{"compound": "rock-salt KCl", "space_group": "Fm-3m", "method": "PBE", "formation energy [eV/atom]": -2.00, "experiment": "formation enthalpy -435 kJ/mol (298 K)"}
{"compound": "spessartine garnet Al2Mn3Si3O12", "method": "r2SCAN+rVV10", "elastic constant C33 [GPa]": 315, "elastic constant C44 [GPa]": 92.8, "elastic constant C66 [GPa]": 92.8, "experiment": "C44 95 GPa (295 K, Brillouin scattering)"}